DFT results

| Formula | Space group | Case | Theory | V/N [Å^3/atom] | experimental value |
|---|---|---|---|---|---|
| K2CdSe2O6 | R-3m | - | r2SCAN | 16.2 | volume 16.14 Å³/atom (298 K, diffraction) |
| SnSi7 | P3m1 | +2.4% uniaxial strain along [0001] | MACE-MPA-0 (machine-learned potential) | 22.5 | - |
| 1T-platinum(IV) selenide | - | - | PBE+D3(BJ) | 19.8 | volume 20.18 Å³/atom (diffraction) |
| argutite (germanium oxide) | - | 10 GPa | PBE+D3 | 9.4 | GeO2 (P42/mnm) at ambient pressure: volume 9.21 Å³/atom (diffraction) |
| Al3In4P3As4 | #160 | (0001)-plane biaxial strain: -0.5% | PET-OMat-S (machine-learned potential) | 25.4 | - |
| BiGaO3 | Pm-3m | - | optB88-vdW | 12.0 | - |
| CrRuCN | #186 | 7.5 GPa | MACE-MPA-0 (machine-learned potential) | 8.4 | - |
| HgZnS2 | R3m | - | Stillinger-Weber (force field) | 22.3 | - |
| In3P2As | #156 | - | r²SCAN+rVV10 | 26.3 | - |
| titanium | #229 | - | revPBE | 17.6 | volume 17.68 Å³/atom (298 K, diffraction) |
| Sn2SbBr | P-6m2 | - | PET-OMAD-S (machine-learned potential) | 30.8 | - |
| SrTi2SnO6 | P4/mmm | - | AM05 | 11.9 | - |
| Eu3GaO | Pm-3m | -1.5% uniaxial strain along [111] | SevenNet-0 (machine-learned potential) | 24.4 | - |
| ordered SrHf0.5Ti0.5O3 | #38 | (001)-plane biaxial strain: -0.75% | MACE-MPA-0 (machine-learned potential) | 13.3 | - |
| wakefieldite-(Nd) (neodymium orthovanadate) | - | - | PBE+U | 15.0 | volume 14.39 Å³/atom (diffraction) |
| ordered Hf0.5Ti0.5NbN2 | #25 | (001)-plane biaxial strain: -0.75% | PET-MAD-S 1.6 (machine-learned potential) | 10.7 | - |